First-principles data

Calculations on a 2D slab of rhombohedral ordered In0.5Ga0.5Se [R3m] (2-layer stack) with HSE06 hybrid DFT yield a calculated smallest direct gap of 1.894 eV.
With r²SCAN+rVV10, we obtain for Hf substituting for Ta (site 3 of 3) in orthorhombic NbTa6C7 [Immm] (with 16.7% hafnium) a density of states within about 0.4 eV of the Fermi level of 0.292 states/eV per atom.
With HSE06@PBE, we obtain for the (10-10) surface of Ga3Al3As2PSb3 [P31m] (18.8 Å film) a calculated band gap of 0.99 eV.
With DFT (PBEsol), we obtain for Au4Al [R-3m] a lattice constant a of 2.965 Å, a lattice constant c of 32.94 Å, a density of 16.19 g/cm³, a mean distance to the nearest neighbour of 2.724 Å and a shortest distance between two atoms of 2.625 Å. In experiments on Au4Al (cubic, P4132), the density is 16.2 g/cm³.
Calculations on Pd2GaSb [Pmn21] with DFT (PBEsol) yield a density of states within about 0.2 eV of the Fermi level of 0.259 states/eV per atom.
Calculations on zinc-blende GaN(110) surface [F-43m] (thickness t = 4.8 Å) with HSE06@PBE yield a calculated band gap of 2.43 eV. Experimentally, bulk GaN (F-43m) has a band gap of 3.28 eV.
With DFT (PBEsol), we obtain for a neutral Te vacancy (site 5 of 6) in CdZn5Te6 [P1] (24-atom cell, from the pure elements) a formation energy of 2.70 eV.
With DFT (PBEsol), we obtain for monoclinic Ni3Sb4(001) surface [C2/m] (thickness t = 10.4 Å) a surface energy of 0.41 J/m².
Calculations on monoclinic CdMg2C3N6 [C2/m] with HSE06 hybrid DFT yield a calculated band gap of 4.23 eV.
With DFT (PBE), we obtain for monoclinic ordered In0.4Ga0.6P(010) surface [Cm] (thickness t = 6.0 Å) a calculated smallest direct gap of 0.894 eV. Measurements on In0.4Ga0.6P (alloy, F-43m) find an optical gap of 1.85 eV (continuous film 3-3.5 nm thick on GaP(111), ion-implanted and annealed, light absorption edge extrapolation).
With RPBE, we obtain for chalcopyrite InCuTe2(110) surface (thickness t = 4.4 Å) a calculated band gap of 1.02 eV. As measured, bulk InCuTe2 (I-42d) has a band gap of 0.95 eV.
With PBE+D3(BJ), we obtain for a neutral Au-on-Li antisite in AuLiZn2 [Fm-3m] (32-atom cell) a density of states within about 0.4 eV of the Fermi level of 0.270 states/eV per atom.
Calculations on a 2D slab of rhombohedral ordered In0.5Ga0.5S0.5Se0.5 [R3m] (2-layer stack) with PBE0@PBE (remark: doubtful) yield an electron affinity of 4.30 eV.
Calculations on triclinic Al5In2AsSb6 [P1] with DFT (PBEsol) yield a lattice constant a of 4.386 Å, a lattice constant b of 9.746 Å and a lattice constant c of 10.69 Å.
Calculations on a 2D slab of rhombohedral CdCl2 [R-3m] (1 layer thick) with PBE+D3 yield an ionization energy of 8.02 eV.
With vdW-DF-cx, we obtain for YCl3 [C2/m] (remark: doubtful) an electron effective mass of 1.29 electron masses.
Calculations on vanadium substituting for Hf in tetragonal Hf2ZrBa3O9 [P4/mmm] (1 out of 4) with RPBE yield a largest spin moment on one atom of 0.901 μB.
Calculations on orthorhombic ordered Mg0.25Cd0.5Hg0.25Te [Amm2] with PBE0@PBE yield a calculated band gap of 1.70 eV.
Calculations on rhombohedral InCuPI(11-20) surface [R3m] (thickness t = 10.3 Å) with DFT (PBEsol) yield an ionization energy of 4.72 eV.
With DFT (PBEsol), we obtain for Mg at a substitutional site in hexagonal close-packed Al (1 out of 48) a substitution energy of 0.17 eV.
With DFT-LDA, we obtain for gray As [R-3m] a lattice constant a of 3.772 Å, a lattice constant c of 9.996 Å, a density of 6.059 g/cm³, a mean distance to the nearest neighbour of 2.525 Å and a mean distance from As to its 6 nearest neighbours of 2.760 Å. In experiments on it, a = 3.76, c = 10.548 Å (α (metallic, rhombohedral), 299 K) and the density is 5700 kg/m³ (grey, rhombohedral).
Calculations on defect chalcopyrite Ga2ZnTe4 [I-4] with DFT (PBEsol) (remark: doubtful) yield a mean electronic relative permittivity of 11.09 and a long-wavelength refractive index (mean over directions) of 3.330.
With DFT (PBE), we obtain for orthorhombic Ir2Se3 [Pbcn] (remark: doubtful: it includes the strain energy of another functional's geometry) a formation energy of -0.22 eV per atom.
Calculations on trigonal NbLiO3 with DFT (PBE) yield a volume of 10.9 Å³ per atom. Experimentally, it has a volume of 10.62 Å³/atom (300 K, diffraction).
With DFT (PBEsol), we obtain for fluorite-type CoSi2(311) surface (thickness t = 6.4 Å) a work function of 4.81 eV. Experimentally, CoSi2 (Fm-3m) has a work function of 4.77 eV (photoemission in ultrahigh vacuum).
With PET-MAD-S 1.6 (machine-learned potential), we obtain for rhombohedral AlInNSb(11-20) surface [R3m] (thickness t = 7.7 Å) a surface energy of 0.32 J/m².
With DFT (PBEsol), we obtain for tetragonal Pb2Ru(100) surface [P4_2/mnm] (thickness t = 16.8 Å) a surface energy of 1.06 J/m².
Calculations on orthorhombic Al2GaP2As(010) surface [Imm2] (thickness t = 3.9 Å) with HSE06@PBE yield an electron affinity of 3.28 eV.
With LAK, we obtain for a neutral As vacancy (site 3 of 5) in triclinic ordered Ga0.6Al0.4As [P1] (calculated in a cell of 30 atoms) a largest spin moment on one atom of 0.092 μB.
Calculations on Pb substituting for Au in tetragonal ordered ScAuSn0.5Ge0.5 [P-4m2] (with 12.5% lead) with DFT (PBEsol) yield a calculated gap between filled and empty levels of 0.000 eV.
Calculations on orthorhombic NiK2As2(100) surface [Cmcm] (thickness t = 12.8 Å) with DFT-LDA yield a mean distance to the nearest neighbour of 2.645 Å, a distance between the film's outermost nuclei of 11.66 Å and a shortest distance between two atoms of 2.290 Å.
With r2SCAN meta-GGA, we obtain for tetragonal ScPO4(100) surface [I-4] (thickness t = 5.7 Å) a surface energy of 0.40 J/m².